First-principles data

SevenNet-l3i5 (machine-learned potential) gives the Va_Si (q = 0) defect in Pd2PuSi2 (Fmmm) (30-atom simulation cell, with respect to the elemental phases) a formation energy of 0.9 eV. vdW-DF-cx gives Ta2V2Cr7WMo4 (I-42m) (remark: doubtful: it includes the strain energy of another functional's geometry) an energy of mixing from TaVW4Mo2 and TaVCr4Mo2 in the P-4m2 structure of 12.03 meV/atom. PET-MAD-S 1.6 (machine-learned potential) gives the (100) surface of Y2Pd2Cu3 (C2/m) (8.9 Å film) a surface energy of 1.3 J/m². HSE06 gives the Va_Bi (q = 0) defect (site 2 of 3) in Bi3TlCs4 (Pmm2) (32-atom simulation cell, with respect to the elemental phases) (remark: doubtful: it includes the strain energy of another functional's geometry) a formation energy of 1.7 eV. LDA predicts that PtCo2Si2(100) surface (P4/mbm) (6.6 Å thick film) has a net magnetic moment of 0.1 μB per atom. r²SCAN gives a neutral vanadium-on-cobalt antisite defect (4-fold site) in VNiCo4S8 (R3m) (28-atom simulation cell, with respect to the elemental phases) (remark: doubtful) a formation energy of -0.7 eV. r²SCAN+rVV10 gives the I_Te defect (site 2 of 4) in TiHfTe4 (P-3m1) (site fraction 1/24) a density of states within about 0.4 eV of the Fermi level of 0.425 states/eV per atom. HISS predicts that Cd substituting for Pt in L12 Fe3Pt (Pm-3m) (1 in 8) (remark: doubtful: the cells may be in different spin or electronic states, so their differences needn't come from the stated change) has a density of states within about 0.4 eV of the Fermi level of 0.201 states/eV per atom, a spin polarisation near the Fermi level of -14.30 %, a net spin moment of the cell of 76.5 μB and a largest spin moment on one atom of 3.236 μB. r²SCAN predicts that SrSbAsO6(11-20) surface (P312) (10.2 Å thick film) has an ionization potential of 7.5 eV. SevenNet-l3i5 (machine-learned potential) predicts that Au2Ag2AsF(010) surface (Fdd2) (7.1 Å thick film) has a surface energy of -0.2 J/m². r²SCAN gives ZnY6Te3S2 (C2/m) a lattice constant a of 7.163 Å, a lattice constant b of 12.38 Å and a lattice constant c of 7.411 Å. HSE06 gives the (100) surface of In4GaAsSb4 (I-4m2) (9.0 Å film) a theoretical smallest direct gap of 1.138 eV. r²SCAN predicts that a neutral S vacancy (site 3 of 3) in a sheet of Sn4TeS7 (36-atom cell) has a height between the outermost atoms of 3.503 Å, a mean outward shift of the defect site's first shell of neighbours of 0.324 Å and a largest shift of a host atom of 0.324 Å. r²SCAN predicts that the F_O defect in CuRbCs4O2Se (P4/mmm) (site fraction 1/8) (remark: doubtful) has a net spin moment of the cell of 0.926 μB. DD-PBE0 gives Sb substituting for Y in fergusonite YNbO4 (C2/c) (1 in 4) a theoretical widest gap near the Fermi level of 4.103 eV and a theoretical gap between filled and empty levels of 4.103 eV. Experimentally, undoped YNbO4 (monoclinic fergusonite, C2/c) has a band gap of 4.55 eV (powder, UV-vis diffuse reflectance). GGA-PBEsol gives GaZn2Hf2(100) surface (Cmmm) (10.5 Å thick film) a work function of 4.5 eV. LDA gives a free-standing 2D crystal of GeTe (P2_12_12_1) (N = 2 layers) an ionization potential of 5.0 eV. HSE06 predicts that the Ti_Y defect in A-type Y2O3 (site fraction 1/18) (remark: doubtful: it includes the strain energy of another functional's geometry) has a substitution energy of 2.5 eV. MACE-MPA-0 (machine-learned potential) gives AuV2 (C2/m) a lowest optical phonon at the zone centre (negative if imaginary) of 75.65 cm⁻¹. HSE06 gives a (0001) film of Sc4Co2Au (about 14 Å thick (on the ordered crystal's own axes), with Zr for the outermost Sc) a theoretical band gap of 0.0 eV. HSE06 gives wurtzite LiBr a theoretical smallest direct gap of 6.038 eV. Experimentally, LiBr (rock salt, Fm-3m) has a band gap of 7.6 eV (mostly low-temperature values). HISS gives AuPt(10-10) surface (P6_3/mmc) (12.1 Å thick film) (remark: doubtful) a work function of 5.6 eV. LDA gives Al2RhNb(110) surface (P4/mmm) (6.2 Å thick film) a density of states within about 0.2 eV of the Fermi level of 0.842 states/eV per atom. r²SCAN predicts that a (010) surface slab of TlLi2Cl3 (≈8-Å-thick layer, indices in the ordered crystal's lattice basis) has an ionization potential of 6.5 eV.